Calculated properties

According to PBEsol, PdSn₃ in Cmce has a volume of 22.4 Å³/atom. As measured, it has a volume of 22.60 Å³/atom (diffraction). According to r2SCAN, Hf2AuAl3 in R-3m has a volume of 17.2 Å³/atom. At the r2SCAN level, wurtz-stannite Ag₂HgGeS₄ shows a volume of 23.1 Å³/atom. According to r2SCAN, Ca₂Ag₂Zn in Immm has a volume of 23.6 Å³/atom. At the r2SCAN level, Zr₆NiSb₂ in P6̄2m shows a volume of 21.4 Å³/atom. At the r²SCAN+rVV10 level, orthorhombic MnNiSi shows a volume of 11.9 Å³/atom. At the r2SCAN level, BaCaGdBiO6 in P-1 shows a volume of 15.2 Å³/atom. At the r²SCAN+rVV10 level, Sc₅Ge₃ in P6₃/mcm (spin polarization neglected) shows a volume of 19.9 Å³/atom. According to r²SCAN+rVV10, NaRh₄As₁₂ in Im3̄ has a volume of 18.2 Å³/atom. At the r2SCAN level, CaBi2Te4 in R-3m shows a volume of 35.7 Å³/atom. At the r²SCAN+rVV10 level, Li2ZnI4 in Pnma shows a volume of 31.0 Å³/atom. As measured, Li2ZnI4 (Pnma) has a volume of 31.79 Å³/atom (diffraction). At the r2SCAN level, CsZnAlF6 in Pnma shows a volume of 14.3 Å³/atom. According to r2SCAN, α-magnesium silver antimonide has a volume of 22.4 Å³/atom. As measured, it has a volume of 22.27 Å³/atom (diffraction). At the r2SCAN level, Mg₂MnPd₆ in P4₂/mnm shows a volume of 15.2 Å³/atom. According to HSEsol, PbMg₁₁Cd₄Te₁₆ in I4̄2m (spin polarization neglected) has a volume of 34.1 Å³/atom. According to r2SCAN, CsZn₄(BO₃)₃ in P2/c has a volume of 13.1 Å³/atom.